Pb2BiAuTe2S3 (Pmmn): calculated and measured properties

### Density
| source | value | notes |
|---|---|---|
| r2SCAN+rVV10 | 8.16 g/cm³ | calculated |
| measured | 8.347 g/cm³ | buckhornite, orthorhombic, calculated from X-ray cell |
| measured | 8.25 g/cm³ | buckhornite, orthorhombic, calculated from X-ray cell |

### Volume
| source | value | notes |
|---|---|---|
| r2SCAN+rVV10 | 26.48 Å³/atom | calculated |
| measured | 26.33 Å³/atom | 293 K, diffraction |